Calculated properties

Compound; Symmetry; Case; Method; Remark; Result; lab value
Mg4Pd3Cu; Cmcm; -; PBEsol; -; ΔEf -0.54 eV/atom; -
TiS₂Br₂; C2/m; lattice parameters set to ZrS₂Br₂ values; CAM-B3LYP; -; calculated Eg^dir 5.019 eV; -
BaFeGeO6; P312; -; vdW-DF-C09; doubtful: it includes the strain energy of another functional's geometry; ΔEf -1.80 eV/atom; -
Si₄H₈N₂S₂; C2/c; -; r²SCAN+rVV10; -; compression modulus 10 GPa; -
LiK₂F₆; P6̄2m; -; r2SCAN; -; cell volume per atom 13.8 Å^3/atom; -
3R-CuCNS; -; +0.8% strain applied along the [112̄0] axis; GLLB-SC; doubtful; me* 0.53 m_e; -
Ti4CrN4; I4/m; -; HSE06; doubtful; cell volume per atom 10.3 Å^3/atom; -
Sn₂TiO₄; P4₂/mbc; -1.5% strain applied along the [110] axis; mBEEF; -; reciprocal of the direction-averaged inverse hole effective mass 0.882 m_e; -
ordered GaSe₀.₅S₀.₅; P6̄m2; -; rev-vdW-DF2; -; ΔEf -0.64 eV/atom; -
CsCdZn₃As₃; Pmm2; -; PBEsol; -; ΔEf -0.24 eV/atom; -
MnBeSe₂; P4̄m2; ↑↑↓ spin order; LDA; -; net spin moment 0.42 μB per atom; -
Pd₈HgGe₂; C2/m; -; r2SCAN; -; mean distance between the mercury site and the 12 closest atoms 2.945 Å; -
Ti₄TaC₅; I4/m; lattice parameters set to Zr₄TaC₅ values; PET-OMAD-S (machine-learned potential); -; compression modulus 119 GPa; -
ordered Hf₀.₂Ti₀.₈C; R3̄m; -3% strain applied along the [112̄0] axis; PET-OMat-S (machine-learned potential); -; cell volume per atom 10.5 Å^3/atom; -
Fe3Pt; P2/m; -; PBEsol; -; "density of states N(E) averaged over approximately EF ± 0.2 eV 0.779 states/eV per atom; mean carrier speed at the Fermi energy 3.467 10⁵ m/s; spin polarization around the Fermi energy -44.77 %; maximum spin magnetic moment on a single atom 2.697 μ_B"; Fe3Pt (Pm-3m): ordered moment = 2.7 μB (for Fe)
Zr₄VC₄; I4/m; -; PBEsol; -; frequency of the lowest Γ-point optical mode (negative values denote imaginary frequencies) 208.8 1/cm; -